Experimentally, bulk AlSb (sphalerite, F-43m) has a band gap of 1.6 eV (298 K). We ran HSE06@PBE on a B3 AlSb(110) slab (11.0 Å film) and found that its calculated E_gap is 1.15 eV.

In experiments on Y2O3 (Ia-3), the band gap is 5.6 eV (approximate). We ran HSE06@PBE on Y₂O₃ in R3̄c, rhombohedral and found that its calculated E_gap is 6.10 eV.

When a B2 ScMg(110) slab in Pm3̄m, cubic (10.1 Å film) is calculated with DFT (PBEsol), the calculated E_gap is 0.00 eV.

We ran rev-vdW-DF2 on a two-dimensional structure of CdZn₃Cl₈ in R3̄m, rhombohedral (1 layer) and found that its calculated E_gap is 4.18 eV.

We ran DFT (PBEsol) on an AlInAsSb(112̄0) slab in P3m1, trigonal (6.5 Å film) and found that its calculated E_gap is 0.68 eV.

We ran DFT (PBE) on the (11-20) surface of MnTiSb2 in P-3m1 (4.0 Å film) and found that its calculated E_gap is 0.00 eV.

We ran DFT (PBEsol) on ZnMgTe₂ in P3m1, trigonal and found that its calculated E_gap is 1.26 eV.

When the (11-20) surface of Li2TaNbO6 in R-3 (10.3 Å film) is calculated with HSE06@PBE (remark: doubtful: the cells may differ in a second way, such as a distortion that only some of them made, so their differences needn't come from the stated change), the calculated E_gap is 5.15 eV.

Experiment gives Si0.5Ge0.5 (alloy, amorphous) an optical gap of 1.43 eV (film, hydrogenated a-Si,Ge:H, about 50 at.% Ge, magnetron sputtered, Tauc plot). When SiGe in Imm2 is calculated with DFT (PBE), the calculated E_gap is 0.45 eV.

Experimentally, MgGeN2 (Pna21) has a band gap of 4.28 eV (film, optical transmittance). When an orthorhombic MgGeN₂(010) slab (10.0 Å film) is calculated with PBE0@PBE, the calculated E_gap is 4.15 eV.

We ran DFT (PBEsol) on SiGe₃ in P3m1, trigonal and found that its calculated E_gap is 0.00 eV.

When the (10-10) surface of Zr3C2N in P-31m (14.6 Å film) is calculated with r2SCAN meta-GGA, the calculated E_gap is 0.00 eV.

When a two-dimensional structure of ReMoW₂S₈ in Pm, monoclinic (1 layer) is calculated with PBE+D3(BJ), the calculated E_gap is 0.00 eV.

We ran AM05 on Al₂InN₂P in P3m1, trigonal and found that its calculated E_gap is 0.00 eV.

We ran TPSS on the (11-20) surface of Mg2PCl in P3m1 (5.9 Å film) and found that its calculated E_gap is 1.37 eV.

When Li2PdH4 in I4/mmm is calculated with HSE06 hybrid DFT, the calculated E_gap is 2.42 eV.